Computed values

monoclinic S1 Se7 W4 [Pm], neutral selenium vacancy (site 5 of 7), 24-site supercell, all Δμ = 0 relative to the elemental phases by rev-vdW-DF2 (remark: doubtful: it includes the strain energy of another functional's geometry) -> defect formation energy 3.2 eV
cubic Cu2 Na1 [Fd-3m], lanthanum replacing sodium, 1 of 8 replaced by r2SCAN meta-GGA -> density of states within about 0.4 eV of the Fermi level 0.338 states/eV per atom
trigonal Ge6 S5 Se1 Sn3 Te3 [P31m] by PET-OMAD-S (machine-learned potential) -> transverse speed of sound in a polycrystal 1.990 km/s, elastic Debye temperature 230.5 K
W3MoSe6Te2 [P3m1], As substituting for Te (site 2 of 2), 1 in 8 by r2SCAN+rVV10 (remark: doubtful: it includes the strain energy of another functional's geometry) -> substitution energy 0.4 eV
orthorhombic Ge1 Si3 [Cmcm] by r2SCAN meta-GGA -> volume 21 Å³ per atom
InFe3O4Cl4, sheet by r2SCAN meta-GGA (remark: not the ground state; doubtful) -> work function 6.6 eV
In2Ga2Al2Sb5As [Pm] by DFT (PBE) (remark: doubtful: it includes the strain energy of another functional's geometry) -> energy of mixing from InGaAlAs3 and InGaAlSb3 in the Pm structure 16.86 meV/atom
diamond-cubic Ge by r2SCAN meta-GGA -> volume 23 Å³ per atom [measured: volume = 22.64 Å³/atom (298 K, diffraction)]
triclinic C4 Cr1 Ti4 V1 [P-1], boron replacing carbon (next to 2 Cr, 3 Ti and 1 V), 1 of 12 replaced by r2SCAN meta-GGA (remark: doubtful: it includes the strain energy of another functional's geometry) -> substitution energy 0.8 eV
Ge4Si3C [P3m1], Mn substituting for Si (site 1 of 3), 16.7% Mn by DFT (PBEsol) -> spin polarisation near the Fermi level -12.03 %
ZrSn2S6 [C2/m], sheet, 2 layers by PBE+D3(BJ) -> cleavage energy 0.3 J/m²
Cd4Se3S [P-43m] by DFT (PBEsol) -> calculated band gap 0.6 eV
Cs3RbLi2In2Cl12 [R3m] by vdW-DF -> energy of formation -2.0 eV per atom
Mg5In [P-62m], Cd substituting for In, 1 in 6 by DFT (PBEsol) (remark: doubtful) -> density of states within about 0.4 eV of the Fermi level 0.365 states/eV per atom
monoclinic Bi2 S3 Sb2 Te3 [Cm], neutral antimony vacancy (3-fold site), 30 atoms per supercell by r2SCAN+D3(BJ) -> net spin moment of the cell 0.911 μB, largest spin moment on one atom 0.115 μB
IrCuAl2 [Pmmm], neutral Cu vacancy, under -3% of biaxial strain in the (100) plane, 32-atom cell by DFT (PBE) -> mean outward shift of the defect site's first shell of neighbours -0.034 Å, largest shift of a host atom 0.070 Å
tetragonal Cs2 I6 Pd1(100) [I4/mmm], d_slab = 4.4 Å by HSE06@PBE -> calculated smallest direct gap 1.740 eV
rhombohedral C2 Ge1 Si1 [R3m] by HSE06@PBE -> calculated band gap 2.3 eV
CaCdGeP2 [P63mc], (11-20) surface, 5.9 Å film by DFT (PBE) -> electron affinity 4.6 eV
monoclinic Ge1 Si3 Sn4 [Cm] by DFT (PBE) -> bulk modulus 50 GPa
hexagonal Ge3 Si1 [P-6m2], arsenic replacing germanium (site 1 of 3), 1 of 24 replaced by r2SCAN meta-GGA -> substitution energy 0.4 eV
Si2CGe [P3m1], (11-20) surface, 5.2 Å film by DFT (PBEsol) -> work function 4.7 eV
zinc-blende GaSb [F-43m], arsenic replacing antimony, 1 of 16 replaced by HSE06 hybrid DFT -> calculated widest gap near the Fermi level 0.810 eV, calculated gap between filled and empty levels 0.810 eV [measured: undoped GaSb (zinc blende, F-43m): band gap = 0.72 eV (300 K, optical absorption)]
trigonal Hg1 N2 Ti1(11-20) [P3m1], d_slab = 6.9 Å by DFT (PBE) -> electron affinity 3.1 eV